Simulation summary

At the PBEsol+U level, MnMgF4 (P4/mmm, tetragonal) shows a total magnetic moment per atom of 0.83 μ_B/atom.

In the lab, unstrained Tc (P63/mmc) shows a volume of 14.30 Å³/atom (diffraction). At the GGA-PBEsol level, hcp Tc (P63/mmc, hexagonal) (uniaxial strain ε = +1.2% along [1-100]) shows an atomic volume of 14.0 Å³ per atom.

Experiment gives unstrained TiO2 (P42/mnm) a volume of 10.41 Å³/atom (diffraction). According to LAK, TiO2 (Fd-3m, cubic) (-1.2% (001) biaxial strain) has an atomic volume of 24.8 Å³ per atom.

At the PBE+D3(BJ) level, InGaSSe (P-6m2) (-2% uniaxial strain along [0001]) shows an atomic volume of 24.9 Å³ per atom.

According to PET-OMat-S (machine-learned potential), WMoRu2Co4 (Amm2) has a compression modulus of 255 GPa.

According to LDA, GaCsOSe (Pmm2, orthorhombic) (at a pressure of 1.5 GPa) has a density of states within about 0.2 eV of the Fermi energy of 0.231 states/eV per atom and an average vF of 3.520 10⁵ m/s.

Experiment gives WSSe (P3m1) an optical gap of 1.84 eV (film, 1 layer, photoluminescence band centre). According to PBE0@PBE, WSSe (P-6m2, hexagonal) (+3% (0001) biaxial strain) has a calculated band gap of 1.42 eV.

According to PBE0, BaCaTi2O6 (P4/mmm) (P4/mmm order with 33% unlike pairs) has a calculated band gap of 4.06 eV.

At the r2SCAN+rVV10 level, ordered Sn0.375Si0.625 (Cm, monoclinic) (remark: doubtful: it includes the strain energy of another functional's geometry) shows a formation enthalpy of 0.20 eV per atom.

At the SCAN level, L12 NbCo3 (Pm-3m) shows a density of states within about 0.2 eV of the Fermi energy of 0.713 states/eV per atom and an average vF of 2.985 10⁵ m/s.

According to PET-OMat-S (machine-learned potential), MoZrN2 (P-3m1, trigonal) has a Voigt–Reuss–Hill shear modulus of 147.6 GPa, a Hill Young's modulus EH of 372.0 GPa, a single-crystal elastic constant C11 of 393.5 GPa, a single-crystal elastic constant C12 of 121.3 GPa, a single-crystal elastic constant C13 of 212.5 GPa and a single-crystal elastic constant C33 of 515.2 GPa.

According to PBE+U, V2FeMgO6 (P1, triclinic) has a highest spin magnetic moment among all atomic sites of 4.230 μB.